DFT results

Formula & Space group & Case & Functional & Workfunction [eV] & expt. \\
\hline
LaNiAg(131) & #63 & NSP calculation & r²SCAN & 3.00 & - \\
Cu3O2(01-12) & #166 & - & r²SCAN & 5.70 & - \\
Pd2B & Pnnm & (101) surface & GGA-PBEsol & 5.23 & - \\
ThAg2(10-12) & #191 & - & r2SCAN+rVV10 & 3.55 & - \\
Ni4Cu4Zn(211) & #139 & - & r²SCAN & 4.38 & - \\
LaAgSb2 & P4/nmm & (102) surface & r²SCAN & 3.84 & - \\
1T-tantalum(IV) sulfide(0001) & - & - & r2SCAN+rVV10 & 5.20 & TaS2 (P-3m1): work function = 5.2 eV \\
In5Bi3(211) & #140 & - & r2SCAN+rVV10 & 4.15 & - \\
ScMo(111) & #227 & - & r²SCAN & 2.81 & - \\
niobium tin carbide MAX phase(0001) & - & - & r²SCAN & 4.84 & - \\
ZrCuSn(013) & #62 & - & r2SCAN+rVV10 & 4.26 & - \\
NiAgSn2 & P-3m1 & (02-21) surface, no spin & r2SCAN+rVV10 & 4.41 & - \\
Mg3In2Ge3(100) & #62 & - & r²SCAN & 3.85 & - \\
Zr3Fe4Si4 & Immm & (121) surface & r²SCAN & 4.20 & - \\
YIr2In7(103) & #139 & - & r2SCAN+rVV10 & 3.80 & - \\
Fe13Ge2(100) & #2 & - & r²SCAN & 4.33 & - \\
SrRu2Ga2C(001) & #123 & - & r²SCAN & 2.29 & - \\
VIr3 & Pm-3m & (110) surface & r²SCAN & 4.61 & - \\
PuFeAl4(211) & #51 & - & r²SCAN & 4.05 & - \\
Y2GaSi(10-1) & #11 & - & r2SCAN+rVV10 & 2.57 & - \\
SrPd2Sb2 & P4/nmm & (100) surface & r2SCAN+rVV10 & 4.12 & - \\
CuSbSe & Pnma & (201) surface & r²SCAN & 4.53 & - \\
ZrTaN2(100) & #123 & - & r2SCAN+rVV10 & 2.64 & - \\
Mg4CdTl3(110) & #123 & - & r²SCAN & 3.83 & - \\